DFT results

With HISS, we obtain for La$_2$Mg$_6$SiGe (space group Amm2, no. 38) a volume of 24.3 Å³ per atom. With DFT-r2SCAN, we obtain for Cu2Co3In3 (space group P-62m) a volume of 15.9 Å³ per atom. With DFT-r2SCAN, we obtain for intermetallic Rb$_3$KCa$_2$Pb$_2$ (space group Pm, no. 6) (+0.5% (100) biaxial strain) a volume of 52.5 Å³ per atom. With DFT-PBEsol, we obtain for intermetallic Ir$_4$Zn$_3$Sn (space group I4/mmm, no. 139) a volume of 14.2 Å³ per atom. With TM, we obtain for the tantalum palladium antimonide TaPd$_6$Sb (space group P4/mmm, no. 123) a volume of 15.5 Å³ per atom. Calculations on the strontium gallium tantalum sulfide SrGaTaS$_5$ (space group C2/c, no. 15) with DFT-r2SCAN yield a volume of 23.4 Å³ per atom. Calculations on InSeS (space group C2/m) with PET-MAD-S 1.6+D3(BJ) (machine-learned potential) yield a volume of 23.1 Å³ per atom. With PET-OMat-S (machine-learned potential), we obtain for LiNbO3-type ZnGeO$_3$ (space group R3c, no. 161) (-2.4% (11$\bar{2}$0) biaxial strain) a volume of 9.6 Å³ per atom. With OFR2, we obtain for WMnFeGa (space group F-43m) a volume of 12.2 Å³ per atom. With DFT-PBEsol, we obtain for the lanthanum lutetium phosphide LaLuP$_2$ (space group P4/mmm, no. 123) a volume of 23.7 Å³ per atom. With HSE06+D3(BJ), we obtain for the scandium tantalum sulfide ScTaS$_4$ (space group P2/m, no. 10) a volume of 19.9 Å³ per atom. With PET-MAD-S 1.6 (machine-learned potential), we obtain for LiAg2TaSe4 (space group I-4) a volume of 26.2 Å³ per atom. With DFT-r2SCAN, we obtain for intermetallic V$_4$Re$_5$ (space group I4/mmm, no. 139) a volume of 14.0 Å³ per atom. Calculations on Ca$_6$SnSiO$_2$ (space group P4/mmm, no. 123) (-2.4% (110) biaxial strain) with PBEsol+D3 yield a volume of 19.9 Å³ per atom. With DFT-PBEsol, we obtain for LaCoO3 (space group Imma) (at 6 GPa) a volume of 10.6 Å³ per atom. In the lab, LaCoO3 (Pm-3m) at ambient pressure shows a volume of 11.15 Å³/atom (diffraction). With DFT-HSE06, we obtain for Al (space group Pm$\bar{3}$n, no. 223) a volume of 16.7 Å³ per atom. Measurements on Al (Fm-3m) find a volume of 16.41 Å³/atom (diffraction). Calculations on Cs$_2$SiCl$_5$Br (space group I4mm, no. 107) with DFT-r2SCAN yield a volume of 30.9 Å³ per atom. With DFT-HSE06, we obtain for intermetallic HfTiNbPb (space group P4mm, no. 99) a volume of 20.0 Å³ per atom. With PET-OMAD-S+D3(BJ) (machine-learned potential), we obtain for Ga$_2$Al$_2$PSb$_3$ (space group P1, no. 1) (ordered, space group P1, 50% unlike pairs) a volume of 25.5 Å³ per atom. Calculations on the strontium copper oxide Sr$_2$Cu$_3$O$_5$ (space group Cmmm, no. 65) (-2% (010) biaxial strain) with DFT-HSE06 yield a volume of 13.3 Å³ per atom. Calculations on the lanthanum yttrium bismuth telluride La$_2$YBiTe$_2$ (space group Imm2, no. 44) (ε_[001] = +2.4%, uniaxial) with DFT-HSE06 yield a volume of 33.2 Å³ per atom. Calculations on the silver calcium chloride Ag$_2$CaCl$_4$ (space group C2/m, no. 12) with GFN1-xTB (tight binding) (remark: doubtful: it relaxed to a cell whose proportions differ from the given one's by over 8%) yield a volume of 23.4 Å³ per atom. Calculations on intermetallic Nb$_6$AgPd$_3$ (space group Amm2, no. 38) with r²SCAN+SOC yield a volume of 17.0 Å³ per atom. Calculations on LaYSbBi (space group R3m) with DFT-PBEsol yield a volume of 31.9 Å³ per atom. With DFT-HSE06, we obtain for the zinc sulfide ZnS (space group P6$_3$mc, no. 186) (P = 2.5 GPa) a volume of 19.3 Å³ per atom. When ZnS (16-layer polytype, P63mc) at ambient pressure is measured, the volume is 19.78 Å³/atom (diffraction). Calculations on intermetallic Hf$_5$FeZn$_4$ (space group P4/mmm, no. 123) with DFT (LDA) yield a volume of 16.3 Å³ per atom. Calculations on the sodium indium oxide NaInO$_2$ (space group R$\bar{3}$m, no. 166) (ε_[1$\bar{1}$00] = -1.6%, uniaxial) with MS-B86bl yield a volume of 12.8 Å³ per atom. With rVV10, we obtain for C$_6$H$_6$AlIO$_2$ (space group P$\bar{1}$, no. 2) a volume of 12.2 Å³ per atom. With LAK, we obtain for intermetallic Pt$_2$Al$_3$ (space group P6$_3$/mmc, no. 194) (P = 6 GPa) a volume of 16.6 Å³ per atom. Calculations on IrPt4Al5 (space group P4/mmm) with BLYP yield a volume of 15.3 Å³ per atom. With DFT-PBEsol, we obtain for Bi5As4Te (space group Immm) (at 1 GPa) a volume of 27.1 Å³ per atom. With PET-OMat-S (machine-learned potential), we obtain for the tin carbide SnC (space group P$\bar{4}$m2, no. 115) a volume of 17.9 Å³ per atom.